At the DFT-PBE level, cubic NdKTe2 (Fd-3m, No. 227) (remark: 4f moments left out) shows a magnetic moment of 0.00 Bohr magnetons per atom.
According to DFT-r2SCAN, cubic U3CaK4O12 (Im-3m, No. 229) has a magnetic moment of 0.00 Bohr magnetons per atom.
At the r2SCAN+rVV10 level, tetragonal SnIn2Te4 (I-4, No. 82) shows a magnetic moment of 0.00 Bohr magnetons per atom.
At the DFT-r2SCAN level, orthorhombic MgLiRbI4 (I222, No. 23) shows a magnetic moment of 0.00 Bohr magnetons per atom.
According to DFT-PBE, PbO2 (P42/nmc) has a magnetic moment of 0.00 Bohr magnetons per atom.
At the DFT-r2SCAN level, α-cristobalite SiO2 (P4_12_12, No. 92) shows a magnetic moment of 0.00 Bohr magnetons per atom.
At the DFT-PBEsol level, Ti3HgO (Pm-3m) shows a magnetic moment of 0.00 Bohr magnetons per atom.
According to r2SCAN+rVV10, orthorhombic MoTa3CN3 (Pmm2, No. 25) has a magnetic moment of 0.00 Bohr magnetons per atom.
According to r2SCAN+rVV10, KTl3(CO3)Cl2 (Pm) has a magnetic moment of 0.00 Bohr magnetons per atom.
Measurements on Ca3Co2O6 (R-3c) find a saturation moment per atom of 0.4182 μB (single crystal, 10 K, SQUID magnetometry). According to r2SCAN+U, Ca3Co2O6 (C2/c) has a magnetic moment of 0.00 Bohr magnetons per atom.
According to DFT-PBE, monoclinic VCrBO7 (P2_1, No. 4) has a magnetic moment of 0.00 Bohr magnetons per atom.
According to r2SCAN+U, CrICl (C2/c) has a magnetic moment of 0.00 Bohr magnetons per atom.
At the DFT-r2SCAN level, ScCu4Au (P63mc) shows a magnetic moment of 0.00 Bohr magnetons per atom.
At the r2SCAN+rVV10 level, tetragonal Cr3Sr2As2O2 (I4/mmm, No. 139) shows a magnetic moment of 0.00 Bohr magnetons per atom.
According to DFT-r2SCAN, monoclinic FeSbO4 (P2/c, No. 13) has a magnetic moment of 0.00 Bohr magnetons per atom.
According to DFT-r2SCAN, monoclinic WEuSr2O6 (P2_1/c, No. 14) has a magnetic moment of 0.70 Bohr magnetons per atom.